According to mBEEF, Ta$_2$Nb$_5$ in #12 has a mean density of states in a window of roughly ±0.4 eV centred on E$_F$ of 1.346 states/eV per atom.

At the r²SCAN level, SrGa$_2$Al in #62 shows a volume of 22.8 A^3/atom.

According to HSE, $\mathrm{Sc_{In}}$ in InSb in #156 (substitution level 1/18) has a calculated largest gap near E$_F$ of 0.629 eV and a calculated energy of the lowest unoccupied state relative to the highest occupied state of 0.629 eV. In the lab, undoped InSb (cubic, F-43m) shows a band gap of 0.18 eV (300 K).

At the r²SCAN level, SnGe$_3$ (11-20) in #160 (H-capped slab of thickness 4.2 Å) shows a calculated E$_g$^dir of 2.231 eV.

According to WC, Nb$_6$NiCu (100) in #139 (4.6 Å thick film) has a workfunction of 4.03 eV.

According to WC, the (11-20) surface of LiBaP in P63/mmc (4.5 Å film) has a conduction band minimum below the vacuum level of 1.55 eV.

At the HSE level, $\mathrm{Ge_{Co}}$ in C15 TiCo$_2$ in #227 (substitution level 1/16) shows a ΔE$_{sub}$ of -2.15 eV.

At the DFT-LDA level, ZrPdIn$_2$ (001) in #63 (10.4 Å thick film) shows a calculated band gap of 0.00 eV.

According to TM, neutral $\mathrm{V_{Al}}$ in FeAlSi in #107 (27-atom simulation cell) has a mean density of states in a window of roughly ±0.4 eV centred on E$_F$ of 0.179 states/eV per atom, a spin polarization near the Fermi level of 77.84 %, a total magnetic moment per cell of 6 Bohr magnetons and a maximum site-projected spin moment of 0.856 Bohr magnetons.

At the DFT-LDA level, Ni$_2$CuSn$_4$ (10-11) in #166 (10.7 Å thick film) (remark: doubtful: it includes the strain energy of another functional's geometry) shows an E$_{surf}$ of 1.02 J/m².

At the r²SCAN level, O3-NaTiS$_2$ in #166 shows a lattice parameter a of 3.533 Å, a c of 19.96 Å, a ρ of 3.116 g/cm³, a ⟨d$_{NN}$⟩ of 2.562 Å and a min. internuclear distance of 2.484 Å. In the lab, it shows a = 3.469, c = 20.58 Å (diffraction).

At the HSE level, weberite-type Gd$_3$TaO$_7$ in #20 shows a calculated largest gap near E$_F$ of 4.996 eV, a calculated energy of the lowest unoccupied state relative to the highest occupied state of 4.996 eV and a maximum site-projected spin moment of 6.946 Bohr magnetons.

According to HSE, $\mathrm{Co_{B}}$ in BN in #216 (substitution level 1/27) (remark: doubtful) has a calculated largest gap near E$_F$ of 2.171 eV. In the lab, undoped BN (β, F-43m) shows a band gap of 6.27 eV (indirect).

At the r²SCAN level, Co$_2$AgAl$_3$ (110) in #123 (4.0 Å thick film) (remark: doubtful: it includes the strain energy of another functional's geometry) shows an E$_{surf}$ of 1.74 J/m².

At the HSE level, $\mathrm{N_{O}}$ (4-fold site) in Ti$_3$O$_4$ in #139 (substitution level 1/20) shows a ΔE$_{sub}$ of 2.05 eV.

At the r²SCAN level, Mg$_2$Cu$_3$Zn in #194 shows a lattice parameter a of 4.999 Å and a c of 7.967 Å.

At the r²SCAN level, Sb substituting for Te in a sheet of TaWS3Te (1 in 6) shows a mean density of states in a window of roughly ±0.4 eV centred on E$_F$ of 0.439 states/eV per atom.

At the r²SCAN level, La substituting for Ca in Ca2YCu4Ge4 in C2/m (1 in 6) shows a lattice parameter a of 7.913 Å, a lattice parameter b of 13.98 Å, a c of 4.254 Å, a mean distance between the dopant and its 12 nearest neighbours of 3.089 Å and a change in average atomic volume of 1.447 %.

According to optB86b-vdW, Ba substituting for Y in delafossite YCuO2 in R-3m (1 in 7) has a calculated largest gap near E$_F$ of 2.796 eV and a calculated energy of the lowest unoccupied state relative to the highest occupied state of 0.000 eV. In experiments on undoped YCuO2 (phase not stated), the optical gap is 3.5 eV.

According to DFT-LDA, $\mathrm{As_{Ge}}$ in Cu2Sb-type MnAlGe in #129 (substitution level 1/8) has a mean density of states in a window of roughly ±0.4 eV centred on E$_F$ of 0.645 states/eV per atom, a spin polarization near the Fermi level of -46.79 %, a total magnetic moment per cell of 12.39 Bohr magnetons and a maximum site-projected spin moment of 1.517 Bohr magnetons.

At the GGA-PBEsol level, SrAs (11-20) in #187 (14.4 Å thick film) shows an E$_{surf}$ of 0.82 J/m².

According to HSE, NaLi$_2$AgI$_4$ in #39 has a volume of 36.4 A^3/atom.

At the HSE level, $\mathrm{Ge_{Sn}}$ in SrCaSn$_2$O$_6$ in #31 (substitution level 1/8) shows a lattice parameter a of 7.928 Å, a lattice parameter b of 5.667 Å, a c of 5.582 Å, a mean distance between the dopant and its 6 nearest neighbours of 1.938 Å and a change in average atomic volume of -1.903 %.

At the MEAM (force field) level, CrCo$_2$ (010) in #63 (6.4 Å thick film) shows an E$_{surf}$ of 1.94 J/m².